Computed values

Formula; Symmetry; System; Theory; Remark; Result; experimental value
rhombohedral ZrMgO₃; R3̄; -; rigid-ion Morse (force field); -; cell volume per atom 12.0 Å3/atom; -
rhombohedral Mg₂Ti₃; R3̄m; -; WC; -; "electronic DOS in a window of about ±0.2 eV centered on the Fermi energy 1.293 states/eV per atom; spin polarization around the Fermi energy 0.44 %; largest local magnetic moment (spin contribution) 0.743 μ_B"; -
tetragonal CdCuAgSiTe₄; I4̄; +2% equibiaxial strain in (110), other strain components zero; HSE06; -; calculated band-gap energy 1.01 eV; -
tetragonal BiLa₂O₂; I4/mmm; +1.6% equibiaxial strain in (001), other strain components zero; r2SCAN; without LO-TO splitting; top zone-centre optical mode 411 1/cm; -
trigonal Nb₂ZrSe₄Te₂; P3m1; -; r2SCAN+rVV10+SOC; -; formation energy -0.96 eV/atom; -
orthorhombic TiYB₄; Pmmm; -; PBEsol; -; "longitudinal sound speed in the polycrystalline material 9.629 km/s; polycrystalline transverse sound velocity 6.170 km/s; Debye temperature (elastic) 933.2 K"; -
trigonal Mg₂SrH₆; P3̄1m; -; SCAN+rVV10; -; formation energy -0.41 eV/atom; -
high-temperature Ru₂Ge₃; -; +1.5% (001) biaxial strain; N12-SX; -; calculated band-gap energy 0.88 eV; unstrained Ru2Ge3 (tetragonal (high-temperature), P-4c2): band gap 0.34 eV (high-temperature phase, from resistivity, resistivity vs temperature)
monoclinic HfNa₂Br₂I₄; C2/m; -; HSE06; -; calculated lowest direct bandgap 3.316 eV; -
orthorhombic MoZrSi; Fmmm; -; LDA; doubtful: it includes the strain energy of another functional's geometry; formation energy -0.56 eV/atom; -
rhombohedral AgSr₂O₂I; R3̄m; -; r2SCAN; -; formation energy -2.11 eV/atom; -
tetragonal Mn₂NbTi; P4/mmm; -; rev-vdW-DF2; -; magnetic moment per atom 0.09 μB per atom; -
Ru5Ni; P-6m2; at 10 GPa; r2SCAN+rVV10; -; calculated band-gap energy 0.00 eV; -
trigonal WSi₂C₃; P3m1; -; EV93; -; "electronic DOS in a window of about ±0.2 eV centered on the Fermi energy 0.261 states/eV per atom; intraband plasma frequency ωp (isotropic average) 2.770 eV; intraband plasma frequency ωp (E ∥ ab) 3.152 eV; intraband plasma energy for polarisation parallel to the c axis 1.772 eV; product of resistivity and electron mean free path, averaged over directions 23.77 10⁻¹⁶ Ω m²; basal-plane ρλ 18.73 10⁻¹⁶ Ω m²"; -
solid hydrogen peroxide (HO); P41212; at 8 GPa; HSE06+D3; -; cell volume per atom 6.3 Å3/atom; HO (P41212) at ambient pressure: volume 8.24 Å³/atom (diffraction)
tetragonal YMg₂; I4/mmm; -; r2SCAN; -; formation energy -0.08 eV/atom; YMg2 (P63/mmc): formation enthalpy -36.01 kJ/mol (calorimetry)
zinc blende CdO; -; external pressure of 6 GPa; WC; -; cell volume per atom 15.4 Å3/atom; CdO (Fm-3m) at ambient pressure: volume 12.95 Å³/atom (diffraction)
tetragonal ScLaO₂Te; I4mm; -; LDA (VWN); -; calculated lowest direct bandgap 1.583 eV; -
tetragonal Ca₂La₄SrBaO₁₀; I422; -; TASK; -; electron band mass 0.84 mₑ; -
monoclinic NiCo₃Cr; Cm; -; MEAM (force field); -; cell volume per atom 11.1 Å3/atom; -
alpha-V₂O₅; Pmmn; +3% (100) biaxial strain; PBEsol+DMFT; -; calculated band-gap energy 2.91 eV; unstrained V2O5 (Pmmn): band gap 2.2 eV (indirect)
orthorhombic Co₅Hf; Cmmm; -; r2SCAN; without LO-TO splitting; top zone-centre optical mode 277 1/cm; -
tetragonal SnSr₄Te₅; I4/mmm; +1.5% axial strain in the [001] direction; r2SCAN; doubtful; "average electronic part of the relative permittivity 9.054; directionally averaged long-wavelength refractive index 3.009"; -
hexagonal PtYGe; P6₃mc; -; r2SCAN; doubtful; cell volume per atom 19.9 Å3/atom; -
tetragonal IrHf; P4/mmm; -; HSE12s; -; "electronic DOS in a window of about ±0.2 eV centered on the Fermi energy 0.562 states/eV per atom; mean magnitude of the group velocity on the Fermi surface 5.992 10⁵ m/s"; -
orthorhombic Sb₂Se₃; Fdd2; -; r2SCAN; -; formation energy -0.19 eV/atom; Sb2Se3 (orthorhombic, Pnma): formation enthalpy -127 kJ/mol
monoclinic Sn₄Cu₂Ni; C2/m; -; LDA; -; electronic DOS in a window of about ±0.2 eV centered on the Fermi energy 0.356 states/eV per atom; -
cubic CdFrI₃; Pm3̄m; -; PET-MAD-S 1.6 (machine-learned potential); -; "Hill-averaged shear modulus GH 11.21 GPa; Hill Young's modulus EH 28.63 GPa; c11 39.98 GPa; c12 12.18 GPa; c44 9.70 GPa; ω_max(Γ) of the simulation cell 108.7 1/cm"; -
monoclinic Al₂InNAs₂; Cm; -; PET-OMat-S (machine-learned potential); -; softest optical mode frequency at q = 0 (negative if unstable) 66.81 1/cm; -
tetragonal Ga₂Sr₃O₆; I4/mmm; -; PET-MAD-S 1.6+D3(BJ) (machine-learned potential); -; "softest optical mode frequency at q = 0 (negative if unstable) 86.81 1/cm; direction-averaged lattice contribution to the thermal conductivity at 300 K 5.713 W/mK; phonon thermal conductivity perpendicular to the c-axis at 300 K 6.289 W/mK; phonon thermal conductivity along the c-axis at 300 K 4.563 W/mK; orientation-averaged phonon thermal conductivity at 300 K for isotopically pure material 5.726 W/mK"; -
orthorhombic Sn₂Pb₂CdTe₅; Imm2; -; HSE12; doubtful; calculated lowest direct bandgap 0.984 eV; -
tetragonal AlCuNi₂; I4/mmm; -; HSE06; -; Debye temperature (elastic) 472.2 K; -